Computed values

Task: estimate the rev-vdW-DF2 result for a two-dimensional structure of trigonal LaH₂I (space group P3̄m1) (2 layers).
Answer: calculated smallest direct gap 2.584 eV

Q: What does DFT (LDA) give for the (010) monoclinic SnPb₄S₄Se surface (space group Cm) (8.4 Å film)?
A: The calculated smallest direct gap is 1.248 eV.

Task: estimate the HSE06@PBE result for the (111) cubic Mg₂Ge surface (7.4 Å film).
Answer: calculated smallest direct gap 1.319 eV
In the lab, bulk Mg2Ge (antifluorite, Fm-3m) shows a smallest direct gap of 1.64 eV (E0 transition at k = 0, tentative assignment, electroreflectance).

Q: What does DFT (r2SCAN) give for ScInAlN3 (space group C2/c)?
A: The calculated smallest direct gap is 2.347 eV.

Q: What does DFT (r2SCAN) give for the (100) tetragonal Zn₂Cd₃Te₅ surface (space group I4̄m2) (6.7 Å film)?
A: The calculated smallest direct gap is 1.883 eV.
In the lab, Zn0.40Cd0.60Te (alloy, F-43m) shows a band gap of 1.84 eV (film, 4.5 K, exciton photoluminescence plus binding energy).

Task: estimate the hybrid DFT (HSE06) result for a (100) film of Ca4GeS5 (about 9 Å thick (on the ordered crystal's own axes), with Zn for the outermost Ca).
Answer: calculated smallest direct gap 3.377 eV

Task: estimate the HISS result for the (112̄0) trigonal BiMgBaH surface (space group P3m1) (9.6 Å film).
Answer: calculated smallest direct gap 2.203 eV

Task: estimate the hybrid DFT (HSE06) result for the (112̄0) trigonal Cd₂PbSTe₂ surface (space group P3m1) (7.0 Å film).
Answer: calculated smallest direct gap 2.389 eV

Task: estimate the evGW0@r2SCAN result for AgHS (space group Aem2).
Answer: calculated smallest direct gap 3.722 eV

Q: What does hybrid DFT (HSE06) give for a sheet of NiS2 (space group P21/c) (2 layers)?
A: The calculated smallest direct gap is 2.134 eV.

Q: What does hybrid DFT (HSE06) give for the (100) surface of Sr2HgAsSb (space group Cmc21) (6.9 Å film)?
A: The calculated smallest direct gap is 1.447 eV.

Task: estimate the GW (G0W0 from r2SCAN) result for rhombohedral ZrNa₂Cl₆ (space group R3̄).
Answer: calculated smallest direct gap 6.420 eV